TiNiO₃ [No. 161]
functional: r²SCAN+rVV10
remark: not the ground state
maximum local spin moment: 1.649 Bohr magnetons
experimental value: TiNiO3 (R-3): ordered moment 2.25 μB (powder, for Ni, neutron diffraction)

Fe2P2O7 [C2/m], (010) surface, 8.0 Å film
functional: PBEsol
maximum local spin moment: 3.327 Bohr magnetons

CaCu3Sn4O12 [Im-3]
functional: OFR2
maximum local spin moment: 0.602 Bohr magnetons

Ir₃Na₃Cs₆OCl₁₇ [No. 1]
functional: rVV10
maximum local spin moment: 0.421 Bohr magnetons

MoVO₅ [No. 85]
functional: HSE12
maximum local spin moment: 0.752 Bohr magnetons
experimental value: ordered moment 0.41 μB (for V, 2 K, neutron powder diffraction)

MoFeCa₂O₆(010) surface [No. 14], film thickness 5.5 Å
functional: HSE06
maximum local spin moment: 3.846 Bohr magnetons

OsKF₆ [No. 166]
functional: r²SCANh
maximum local spin moment: 2.336 Bohr magnetons
median energy of optical transitions: 10.54 eV

La2CN3Cl [Cmmm], Te substituting for Cl, 1 in 4
functional: HSE06
maximum local spin moment: 0.178 Bohr magnetons

Mn₂TiS₆ [No. 164]
functional: HSE03
maximum local spin moment: 3.481 Bohr magnetons

GdCsS₂ [No. 166]
functional: r2SCAN
maximum local spin moment: 6.766 Bohr magnetons

orthorhombic MgGeN₂, W_Mg defect, site fraction 1/8
functional: HSE06
remark: doubtful: two programs disagree under PBEsol
maximum local spin moment: 0.888 Bohr magnetons

BiNiF₅ [No. 15]
functional: PBEsol+U
remark: not the ground state
maximum local spin moment: 1.767 Bohr magnetons

scheelite-type MoEuO₄(001) surface, film thickness 5.8 Å
functional: r2SCAN
maximum local spin moment: 6.700 Bohr magnetons

V₃BaO₈ [No. 11]
functional: r²SCAN+D3(BJ)
maximum local spin moment: 0.704 Bohr magnetons

alpha-MoNiO₄
functional: OFR2
maximum local spin moment: 1.564 Bohr magnetons
experimental value: ordered moment 1.62 μB (for Ni, 1.5 K, neutron powder diffraction)

MnCaCl₆ [No. 5]
functional: rVV10
maximum local spin moment: 2.791 Bohr magnetons